Simulation summary

[hybrid DFT (HSE06)] Nb12Pd3In in Pmmm, No. 47, V_Pd^× center (site 2 of 2), 32 atoms per supercell: near-Fermi-level density of states (DOS, window half-width ≈ 0.4 eV) = 0.829 states/eV per atom
[WC] Cd3SSe2 in Cc, No. 9, (010) face, film thickness 19.1 Å: IP = 5.68 eV
[N12] Cu3AsS4 in I-42m, Li substituting for As, 1 in 4 (remark: doubtful: it includes the strain energy of another functional's geometry): substitution energy = 0.32 eV
[DFT (PBEsol)] Ni12AlAs3 in P4/mmm, No. 123: bulk modulus B = 210 GPa
[DFT (PBEsol)] MgRh3In2 in P4/mmm, No. 123: elastic stiffness c33 = 238.8 GPa, elastic stiffness c44 = 92.30 GPa, Hill-averaged Poisson ratio = 0.288, longitudinal wave speed cL in a polycrystal = 5.133 km s⁻¹, polycrystalline transverse sound velocity = 2.802 km s⁻¹, θD from the mean sound velocity = 371.6 K
[LAK] alpha-cristobalite AlPO4, (110) face, film thickness 10.2 Å: electron affinity (EA) = 2.61 eV
[AM05] ordered Ba0.5Sr0.5Al2S4 in C222, No. 21: calculated Eg = 3.87 eV
[hybrid DFT (HSE06)] Mg4ZnCd3Te8 in C2: calculated Eg = 2.43 eV
[DFT (LDA)] RhPt2Ni5 in I4/mmm, No. 139: magnetization M = 0.40 μB/atom
[DFT (PBEsol)] Au2Ag4In3Sn in Amm2, No. 38: near-Fermi-level density of states (DOS, window half-width ≈ 0.4 eV) = 0.283 states/eV per atom, maximum zone-centre vibrational frequency of the computational cell = 152.7 cm^-1
[GFN1-xTB (tight binding)] SnSi5CGe5 in Pmm2, No. 25, V_Si^× center (site 2 of 5), 48 atoms per supercell: near-Fermi-level density of states (DOS, window half-width ≈ 0.4 eV) = 0.248 states/eV per atom
[hybrid DFT (HSE06)] BaLaAl2Ge2 in P-3m1, No. 164, Hg_Al center, 1 in every 8 substituted (remark: doubtful: it includes the strain energy of another functional's geometry): substitution energy = 0.08 eV
[r2SCAN+rVV10] PdSi in P4/nmm, No. 129: V/N = 14.1 A^3/atom; vs measured: PdSi (Pnma): volume 14.51 Å³/atom (diffraction)
[DFT (r2SCAN)] Y3NiAlS7 in P6_3, No. 173, Cl_S center (site 3 of 3), 1 in every 14 substituted (remark: doubtful: two programs disagree under PBEsol): net magnetic moment of the simulation cell (spin only) = 3 Bohr magnetons, largest local magnetic moment (spin contribution) = 1.131 Bohr magnetons
[mBEEF] Sr2CoPdN in P4/mmm, No. 123, Hf_Sr center, 1 in every 12 substituted: near-Fermi-level density of states (DOS, window half-width ≈ 0.4 eV) = 0.460 states/eV per atom
[HISS] BaMnPtO6 in P312, No. 149, V_Ba^× center, 54 atoms per supercell (remark: doubtful): calculated largest energy gap near the Fermi level = 0.960 eV, net magnetic moment of the simulation cell (spin only) = 4 Bohr magnetons, largest local magnetic moment (spin contribution) = 2.714 Bohr magnetons
[DFT (PBEsol)] ordered In0.5Ga1.5NAs in P3m1, No. 156, (11-20) face, film thickness 3.6 Å: electron affinity (EA) = 3.56 eV
[DFT (r2SCAN)] Hf3Al2 in P4_2/mnm, No. 136, (100) face, film thickness 11.2 Å: near-Fermi-level density of states (DOS, window half-width ≈ 0.2 eV) = 0.997 states/eV per atom
[DFT (r2SCAN)] Ir4SeO7 in R-3, No. 148, dopants on nearby sites: near-Fermi-level density of states (DOS, window half-width ≈ 0.4 eV) = 0.576 states/eV per atom
[WC] HfNbSnS6 in P312, No. 149, two-dimensional crystal, 1-layer: workfunction = 5.77 eV
[hybrid DFT (HSE06)] ScVAu4 in P4/mmm, No. 123, (101) face, film thickness 12.8 Å: calculated Eg = 0.00 eV
[DFT (PBEsol)] HfRuSb in F-43m, (110) surface, 4.4 Å film: near-Fermi-level density of states (DOS, window half-width ≈ 0.2 eV) = 1.212 states/eV per atom
[DFT (LDA)] ordered PbS0.2Te0.8 in C2/m, No. 12, V_Pb^× center (site 2 of 3), 30-atom supercell, referenced to the pure elements (remark: doubtful: it includes the strain energy of another functional's geometry): energy of formation = 2.20 eV
[DFT (r2SCAN)] ZnRhF6 in R-3, No. 148: largest local magnetic moment (spin contribution) = 0.641 Bohr magnetons